fluorite-type niobium dihydride by PBEsol => λep 0.396, electronic mean free path at T = 300 K 7.556 nm
cubic CaLi (space group Pm-3m) by r2SCAN => λep 0.171, electronic mean free path at T = 300 K 21.33 nm
Ca3SiN (space group Pm-3m) by r2SCAN (remark: doubtful) => λep 0.408
AlB2-type ScB2 (space group P6/mmm), +1.5% shear strain between [11-20] and [0001] by r2SCAN => λep 0.320, electronic mean free path at T = 300 K 13.42 nm
B2 ruthenium monoaluminide by r2SCAN => λep 0.389, electronic mean free path at T = 300 K 8.762 nm
rock salt tantalum monocarbide (space group Fm-3m) by r2SCAN => λep 0.995, electronic mean free path at T = 300 K 3.559 nm [measured: electron–phonon coupling constant = 0.65 (rock salt, powder, by McMillan's formula, specific heat and Tc with McMillan formula)]
B2 cobalt monoaluminide (space group Pm-3m), under 10 GPa by PBEsol => λep 0.059, electronic mean free path at T = 300 K 72.30 nm
cubic wolfram (space group Im-3m) by PBEsol => λep 0.304, electronic mean free path at T = 300 K 17.00 nm [measured: electron–phonon coupling constant = 0.28 (empirical, from tunnelling, Tc and specific heat)]
Mo (space group Im-3m), at 2.5 GPa by PBEsol => λep 0.427, electronic mean free path at T = 300 K 12.94 nm [measured: Mo (bcc, Im-3m) at ambient pressure: electron–phonon coupling constant = 0.41 (by McMillan's formula, from McMillan equation with mu* = 0.13)]
ZrC (space group Fm-3m), on the lattice of TiC by r2SCAN => λep 0.123, electronic mean free path at T = 300 K 55.52 nm
OsSi (space group Pm-3m) by PBEsol (remark: doubtful) => λep 0.156, electronic mean free path at T = 300 K 42.94 nm
face-centered cubic gold, (110) in-plane biaxial strain of -1.5% by PBEsol => λep 0.164, electronic mean free path at T = 300 K 37.03 nm [measured: unstrained Au (Fm-3m): electron–phonon coupling constant = 0.13 (femtosecond pump-probe reflectivity)]
gamma-zirconium monohydride (space group P42/mmc), shear strain of +2.25% between the [001] and [100] directions by PBEsol => λep 0.389, electronic mean free path at T = 300 K 5.066 nm
B2 PdCu (space group Pm-3m), under 10 GPa by PBEsol => λep 0.110, electronic mean free path at T = 300 K 28.83 nm
body-centered tetragonal indium metal, +3% [100] uniaxial strain, lateral dimensions fixed by PBEsol => λep 1.090, electronic mean free path at T = 300 K 7.881 nm [measured: unstrained In (fct, I4/mmm): electron–phonon coupling constant = 0.834 (tunnelling spectroscopy)]
hexagonal tantalum mononitride (space group P-62m), shear strain of +4.5% between the [11-20] and [1-100] directions by PBEsol => λep 0.117, electronic mean free path at T = 300 K 31.28 nm
rock-salt HfN (space group Fm-3m) by r2SCAN => λep 0.965, electronic mean free path at T = 300 K 4.343 nm
hcp Cd (space group P63/mmc), +1.5% biaxial strain in the (10-10) plane by PBEsol => λep 0.600, electronic mean free path at T = 300 K 12.40 nm [measured: unstrained Cd (P63/mmc): electron–phonon coupling constant = 0.38 (by McMillan's formula, inverted McMillan formula from Tc and the Debye temperature)]
fcc metallic lithium by PBEsol => λep 0.381, electronic mean free path at T = 300 K 10.49 nm [measured: Li (phase not stated): electron–phonon coupling constant = 0.4 (recommended thermodynamic lambda)]
fluorite-type PtSn2 (space group Fm-3m) by PBEsol (remark: doubtful) => λep 0.340
ZrN (space group Fm-3m), on the lattice of TiN by r2SCAN => λep 0.590, electronic mean free path at T = 300 K 10.49 nm
orthorhombic TiMo (space group Cmmm) by PBEsol => λep 0.769, electronic mean free path at T = 300 K 3.716 nm
body-centered cubic vanadium metal, +1.5% [001] uniaxial strain, lateral dimensions fixed by PBEsol (remark: doubtful) => λep 1.586 [measured: unstrained V (Im-3m): electron–phonon coupling constant = 0.6 (empirical, from tunnelling or Tc measurements)]
L12 ScPd3 (space group Pm-3m) by PBEsol => λep 0.247, electronic mean free path at T = 300 K 14.21 nm